rhombohedral Mg₆AsP₂Br₃ (space group R32)
functional: DFT (PBEsol)
volume: 24.7 A^3/atom

rhombohedral BiSbTe₃ (space group R3̄m)
functional: PBE+D3(BJ)
volume: 32.5 A^3/atom

Pt3Al (space group Pm-3m)
functional: MEAM (force field)
volume: 14.5 A^3/atom

monoclinic Al₃GaPAs₃ (space group Cm)
functional: PET-OMAD-S (machine-learned potential)
volume: 22.2 A^3/atom

CuPt-ordered GaInSb₂ (space group R3m)
functional: DFT (PBE)
volume: 33.2 A^3/atom

HfZrO4 (space group Pmmn)
functional: MACE-MPA-0 (machine-learned potential)
volume: 11.5 A^3/atom

Bi2ZnS4 (space group I-42d)
functional: PET-OMAD-S (machine-learned potential)
volume: 25.4 A^3/atom

cubic Ga₃Al₅Au₄ (space group P4̄3m)
functional: DFT (PBEsol)
volume: 18.2 A^3/atom

orthorhombic SnGeSe₂ (space group Pmn2₁)
functional: r2SCAN+rVV10
volume: 25.4 A^3/atom

zinc-blende HgSe (space group F4̄3m)
functional: DFT (PBE)
volume: 30.7 A^3/atom
expt.: volume 27.98 Å³/atom (diffraction)

monoclinic GeHfSn₂Si₂N₈ (space group Pm)
functional: PET-OMat-S (machine-learned potential)
volume: 14.0 A^3/atom

monoclinic NbP₂ (space group C2/m)
functional: PET-MAD-S 1.6 (machine-learned potential)
volume: 16.1 A^3/atom

orthorhombic AlTiSi (space group Fdd2)
functional: DFT (PBEsol)
volume: 15.0 A^3/atom

VRh2Sn (space group I4/mmm)
functional: DFT (PBEsol)
volume: 14.8 A^3/atom
expt.: volume 15.04 Å³/atom (diffraction)

tetragonal SnIn₃ (space group I4/mmm)
functional: DFT (PBE)
volume: 27.7 A^3/atom

β-cristobalite SiO₂ (space group Fd3̄m)
functional: MACE-MPA-0 (machine-learned potential)
volume: 17.3 A^3/atom
expt.: volume 15.04 Å³/atom (diffraction)

orthorhombic FeCo (space group Imma)
functional: EAM (force field)
volume: 11.4 A^3/atom
expt.: FeCo (Pm-3m): volume 11.66 Å³/atom (diffraction)

orthorhombic Al₃CoTaTi (space group Amm2)
functional: MACE-MPA-0 (machine-learned potential)
volume: 14.9 A^3/atom

NiAs-type NiTe
functional: DFT (PBEsol)
volume: 17.6 A^3/atom
expt.: volume 18.45 Å³/atom (diffraction)

orthorhombic AlB₂N₂P (space group Imm2)
functional: PET-MAD-S 1.6 (machine-learned potential)
volume: 12.8 A^3/atom

monoclinic NbTaP₂ (space group Pc)
functional: DFT (PBEsol)
volume: 15.5 A^3/atom

beta-AlGaO₃
functional: MACE-MPA-0 (machine-learned potential)
volume: 10.4 A^3/atom

trigonal Zr₃Hf₃C₄N₂ (space group P321)
functional: PET-MAD-S 1.6 (machine-learned potential)
volume: 12.5 A^3/atom

trigonal Al₃CuAg (space group P3m1)
functional: MACE-MPA-0 (machine-learned potential)
volume: 16.6 A^3/atom

tetragonal Al₂NiTa (space group I4̄m2)
functional: PET-OMat-S (machine-learned potential)
volume: 14.7 A^3/atom

orthorhombic SnBa (space group Cmcm)
functional: DFT (PBE)
volume: 40.6 A^3/atom
expt.: volume 38.53 Å³/atom (diffraction)

6R-CaSi₂
functional: DFT (PBE)
volume: 22.0 A^3/atom
expt.: CaSi2 (P-3m1): volume 22.25 Å³/atom (diffraction)

hexagonal TiO₂ (space group P6₃/mmc)
functional: PET-OMat-S (machine-learned potential)
volume: 24.8 A^3/atom
expt.: TiO2 (P42/mnm): volume 10.39 Å³/atom (300 K, diffraction)

Ni2GeSi (space group Pmc21)
functional: PET-OMat-S (machine-learned potential)
volume: 12.9 A^3/atom

In2O3 (space group Pbcn)
functional: DFT (r2SCAN)
volume: 12.4 A^3/atom
expt.: In2O3 (R-3c): volume 12.61 Å³/atom (diffraction)

rock-salt SrSe
functional: PET-OMAD-S (machine-learned potential)
volume: 29.8 A^3/atom
expt.: volume 30.23 Å³/atom (diffraction)

orthorhombic ZnCd₄S₂Se₃ (space group Imm2)
functional: DFT (PBEsol)
volume: 25.3 A^3/atom